Computed values

cubic MgNi2Ta (Fm-3m) (on the lattice of MgTaRu2) was studied in WC, where its calculated band gap Eg equals 0.0 eV.
Within hybrid DFT (HSE06), trigonal NbNiTe (P3m1) is found to have a calculated band gap Eg of 0.0 eV.
Within DFT (LDA), D022 TiAl3 (I4/mmm) is found to have a density of states N(E) averaged over approximately EF ± 0.2 eV of 0.423 states/eV per atom and a Fermi-surface average of vF of 4.693 10⁵ m/s.
Within DFT (PBEsol), monoclinic NiO4W (+3% biaxial strain in the (100) plane, other dimensions held) (remark: not the ground state; without LO-TO splitting) is found to have a top zone-centre optical mode of 799 cm^-1. In the lab, unstrained NiO4W (monoclinic wolframite, P2/c) shows a highest zone-centre phonon of 892 cm⁻¹ (single crystal, 300 K, polarized Raman scattering).
orthorhombic Cd2S2Se3Zn3 (Imm2) (-0.75% uniaxial strain along [010]) was studied in DFT (r2SCAN), where its a equals 4.030 Å, its lattice constant b equals 4.018 Å, its c lattice constant equals 29.13 Å, its mass per unit volume equals 5.083 g/cm^3, its avg. NN distance rNN equals 2.461 Å and its distance from sulfur to the closest atom in its first coordination shell equals 2.368 Å.
tetragonal Au2GeTe4Zn (I-42m) was studied in MACE-MPA-0 (machine-learned potential), where its E_f equals -0.2 eV atom⁻¹.
cubic AuInLiY (F-43m) was studied in HSEsol, where its calculated band gap Eg equals 0.2 eV.
Within LAK, orthorhombic LaZn (Imma) (remark: doubtful: it includes the strain energy of another functional's geometry) is found to have an E_f of -0.3 eV atom⁻¹. When LaZn (Pm-3m) is measured, the formation enthalpy is -59.99 kJ/mol (powder, 298 K, solution calorimetry in liquid tin).